Simulation summary

r2SCAN meta-GGA predicts that the zinc tungsten oxide ZnWO4 (space group P2/c) has a formation energy of -2.14 eV per atom. In experiments on ZnWO4 (P2/c), the formation enthalpy is -1230.9 kJ/mol (monoclinic, 298 K). BEEF-vdW gives Li3AlF6 (space group R3) a formation energy of -3.34 eV per atom. In experiments on Li3AlF6 (C2/c), the formation enthalpy is -3384 kJ/mol (298 K, NIST-JANAF thermochemical tables). r2SCAN+rVV10 gives TiS2 (space group R-3m) a formation energy of -1.49 eV per atom. Experimentally, TiS2 (A (low-temperature solid), P-3m1) has a formation enthalpy of -1.4064 eV/atom (298 K). r2SCAN+D4 gives the zirconium titanium selenide ZrTiSe4 (space group P2/m) a formation energy of -1.42 eV per atom. r2SCAN meta-GGA predicts that intermetallic ScHfRu2 (space group Fm-3m) has a formation energy of -0.79 eV per atom. r2SCAN meta-GGA gives the thorium zinc carbide ThZnC (space group Cmcm) a formation energy of -0.31 eV per atom. r2SCAN meta-GGA predicts that intermetallic Mg2ZnIn (space group Fm-3m) has a formation energy of -0.06 eV per atom. r2SCAN meta-GGA gives geikielite (MgTiO3) (space group R-3) a formation energy of -3.24 eV per atom. Measurements on it find a formation enthalpy of -1576.2 kJ/mol. r2SCAN+rVV10 predicts that Ca3MgSi2 (space group Pmn21) has a formation energy of -0.51 eV per atom. r2SCAN+rVV10 predicts that Cs2B12Br12 (space group R-3) has a formation energy of -0.77 eV per atom. r2SCAN meta-GGA predicts that the barium lead lanthanum fluoride BaPbLaF7 (space group Imm2) has a formation energy of -3.79 eV per atom. r2SCAN meta-GGA predicts that the hafnium tantalum carbide HfTa2C2 (space group R-3m) has a formation energy of -0.86 eV per atom. r2SCAN meta-GGA predicts that the tantalum arsenide TaAs (space group P-6m2) has a formation energy of -0.64 eV per atom. r2SCAN+rVV10 predicts that MoO3-II (space group P21/m) has a formation energy of -2.07 eV per atom. As measured, MoO3 (molybdite, Pnma) has a formation enthalpy of -745.2 kJ/mol (298 K). DFT (PBE) gives the lithium magnesium iridium silicide Li2MgIrSi (space group R3m) a formation energy of -0.46 eV per atom. DFT (PBEsol) predicts that CsRbBF5 (space group P3m1) has a formation energy of -2.91 eV per atom. r2SCAN+D4 predicts that HgICl (space group Pmmn) has a formation energy of -0.56 eV per atom. r2SCAN meta-GGA gives RbAsS2 (space group Cc) a formation energy of -0.75 eV per atom. r2SCAN+rVV10 gives the cesium tin bromide CsSn2Br5 (space group I4/mcm) a formation energy of -1.18 eV per atom. BEEF-vdW gives β-ZrSi a formation energy of -0.93 eV per atom. Experimentally, ZrSi (phase not stated) has a formation enthalpy of -154.9 kJ/mol, or -0.8027 eV/atom. r2SCAN meta-GGA gives Hf3Ba5Sb2O15 (space group R3m) a formation energy of -3.07 eV per atom. r2SCAN meta-GGA gives Cs2LiIrH6 (space group Fm-3m) a formation energy of -0.34 eV per atom. r2SCAN+rVV10 predicts that the potassium niobium sulfide KNb6S8 (space group P-3) has a formation energy of -1.38 eV per atom. r2SCAN+rVV10 gives the sodium mercury antimonide NaHgSb (space group P63/mmc) a formation energy of -0.28 eV per atom.